First-principles data

crystal, space group, system, method, calculated band gap [eV], observed
In2SbGaAlAs5, Cm, +3% [001] uniaxial strain, B1WC, 0.75, -
Cu2PbO2, C2/c, -, HISS, 2.38, "band gap = 1.7 eV (powder, optical measurement)"
AlGaB2P4, Pm, biaxially strained by -2.4% in the (100) plane, HSE06, 0.82, -
LiK2BiCl6 (lithium potassium bismuth chloride), R3, -, HSE06, 4.76, -